Compound	Space group	Case	Functional	Remark	Computed smallest direct gap [eV]	experimental value
AgInI4	P2/m, no. 10	-	PBE+D3	-	0.776	-
In3P2Sb	Imm2	(010) surface, 12.9 Å film	HSE06 hybrid DFT	-	1.147	-
α-SnSe	-	atomically thin sheet, 1 layer	HSE06 hybrid DFT	-	1.487	bulk SnSe (Pnma): smallest direct gap = 1.3 eV
Ta2O5	Cmmm	(010) surface, 6.6 Å film	HSE06@PBE	-	4.741	bulk Ta2O5 (Amm2): band gap = 4.0 eV (powder, diffuse reflectance)
TaVO5	P2_1/m, no. 11	-	HSE06 hybrid DFT	-	3.263	-
(0001) beta-Si3N4 surface	-	4.4 Å film	PBE0@PBE	-	3.499	bulk Si3N4 (Fd-3m): band gap = 5.05 eV
Li2SbNbO6	R-3	(11-20) surface, 10.4 Å film	HSE06@PBE	-	3.945	-
(1 0 0) Na3PSe4 surface	P-42_1c, no. 114	11.0 Å film	DFT (PBE)	-	1.493	-
(1 0 0) Cu2GeTe3 surface	Imm2, no. 44	4.3 Å film	rev-vdW-DF2	-	0.477	-
Sr2ZrSnO6	I4/m	(100) surface, 5.8 Å film	HSE06@PBE	-	4.659	-
(11-20) YAlO3 surface	R-3c, no. 167	7.9 Å film	optB88-vdW	-	4.070	-
1T-HfSe2	-	-	DFT-LDA	doubtful: the gap is so narrow that the bands may be crossed or inverted	1.195	smallest direct gap = 2.02 eV (1T, reflectivity)
(0 1 0) GeSiN2O surface	Cm, no. 8	9.0 Å film	HSE03	-	2.902	-
(1 1 0) Ba2S3 surface	I4_1md, no. 109	4.3 Å film	DFT (PBEsol)	-	1.723	-
(1 0 0) LiSbF2Br2 surface	Pmn2_1, no. 31	5.9 Å film	DFT-LDA	-	2.261	-
In3AlGaP5	Cm	(010) surface, 6.0 Å film	HSE06@PBE	-	1.373	-
(1 0 0) Cd3STe2 surface	I-4m2, no. 119	6.8 Å film	HSE06@PBE	-	1.860	-
(1 1 1) Ge surface	-	13.1 Å film, hydrogen-capped	DFT-LDA	-	0.544	-
(0 1 0) TiSiN2O surface	Cc, no. 9	8.7 Å film	HSEsol	-	3.015	-
Sb2Te3	R-3m, no. 166	atomically thin sheet, 1 layer	DFT-LDA	-	0.930	-
(1 1 0) CaMgGe surface	F-43m, no. 216	14.4 Å film	HSE06@PBE	-	1.204	-
(0 0 1) SnSi3 surface	Cmcm, no. 63	8.0 Å film, hydrogen-capped	HSE06@PBE	-	1.781	-
(11-20) ScCdInO4 surface	R3m, no. 160	5.1 Å film	r2SCAN meta-GGA	-	1.887	-
(11-20) CaTlScN2 surface	R3m, no. 160	3.4 Å film	DFT (PBE)	-	1.055	-
hawleyite (CdS)	-	(1 1 0) face, 18.7 Å film	HSE06 hybrid DFT	-	2.340	bulk CdS (cubic, F-43m): band gap = 2.41 eV
Sb2Se2Te	R-3m	sheet, 2 layers	PBE+D3(BJ)	-	0.465	-
SnSSe	P3m1, no. 156	atomically thin sheet, 2 layers	HSE06 hybrid DFT	-	2.022	-
Al3AsSb2	Imm2	(010) surface, 6.3 Å film	PBE0@PBE	-	1.518	-
(0 1 0) cotunnite-type CaH2 surface	-	5.3 Å film	DFT (PBE)	-	3.307	-
alpha-cristobalite SiO2	P41212	(100) surface, 4.9 Å film	MS2	-	6.334	bulk SiO2 (P42/mnm): optical gap = 8.75 eV (single crystal, 290 K, optical absorption threshold)
Sb2SSeTe	R3m, no. 160	atomically thin sheet, 1 layer	PBE+D3	-	1.110	-
1T-HfS2	-	atomically thin sheet, 3 layers	DFT-LDA	-	1.762	-